DFT results

Mg4CoPt3Sb4 (P-43m) was studied in hybrid DFT (HSE06), where its compression modulus equals 103 GPa. Within PET-OMAD-S (machine-learned potential), Pb₄SnTe₅ (Immm) is found to have a compression modulus of 40 GPa. ScInAl₂N₄ (P4̄m2) was studied in DFT-PBEsol, where its compression modulus equals 168 GPa. BaCaPdO4 (P2/m) was studied in MACE-MPA-0 (machine-learned potential), where its compression modulus equals 78 GPa. Within DFT-PBEsol, Zr6Nb (R-3) is found to have a compression modulus of 99 GPa. Within MACE-MPA-0 (machine-learned potential), CuTiP₂ (P4/nmm) is found to have a compression modulus of 136 GPa. Zr₄C₂SbS (P6̄m2) was studied in SevenNet-0 (machine-learned potential), where its compression modulus equals 129 GPa. Within DFT-PBEsol, Nb₄W₅ (P3̄m1) is found to have a compression modulus of 256 GPa. Hf₃SSe₂Te₃ (P3m1) was studied in rVV10, where its compression modulus equals 32 GPa. SrMgAl3 (I-4m2) was studied in DFT-PBEsol, where its compression modulus equals 51 GPa. Within PET-OMat-S (machine-learned potential), Cu₂CdSnTe₂S₂ (Fmm2) is found to have a compression modulus of 51 GPa. Within DFT-PBEsol, CsRbHg2Bi2 (P4mm) is found to have a compression modulus of 15 GPa. Within DFT (r2SCAN), MoV2 (Fd-3m) is found to have a compression modulus of 227 GPa. IrSbAs (P2₁/c) was studied in DFT-PBEsol, where its compression modulus equals 153 GPa. Within DFT-PBEsol, Ta2MoVC4 (Pmm2) is found to have a compression modulus of 317 GPa. Within PET-MAD-S 1.6 (machine-learned potential), KTlSr₂Br₆ (R3) is found to have a compression modulus of 19 GPa. InAl₂S₃ (C2/m) was studied in rVV10, where its compression modulus equals 28 GPa. Within DFT-PBEsol, Nb₂AuC (P6₃/mmc) is found to have a compression modulus of 213 GPa. Within PET-OMat-S (machine-learned potential), In₄P₃Sb (I4̄2m) is found to have a compression modulus of 51 GPa. Ni₆InSn₅ (R32) was studied in MACE-MPA-0 (machine-learned potential), where its compression modulus equals 98 GPa. Within DFT-PBEsol, Hf₂NiAl (Pmm2) is found to have a compression modulus of 122 GPa. Within PET-MAD-S 1.6 (machine-learned potential), SrNbIr2Al (I-4m2) is found to have a compression modulus of 124 GPa. Ga2SeTe2 (Imm2) was studied in DFT (LDA), where its compression modulus equals 32 GPa. In the lab, Ga2SeTe2 (defect zincblende, semi-periodic 2D vacancy structures, F-43m) shows a bulk modulus of 40.5 GPa (powder, 300 K, high-pressure X-ray diffraction in diamond anvil cell). Within PET-OMat-S (machine-learned potential), CaNiCu₂ (R3m) is found to have a compression modulus of 63 GPa.